formula & symmetry & functional & theoretical band gap [eV] & experiment \\
\hline
tetragonal yttrium niobium oxide (YNbO$_4$) & P$\bar{4}$m2, #115 & GW (G₀W₀@PBE) & 2.8 & YNbO4 (C2/c): band gap 4.1 eV (powder, absorption edge and luminescence excitation) \\
YAl5N6 & P-3m1 & rev-vdW-DF2 & 0.3 & - \\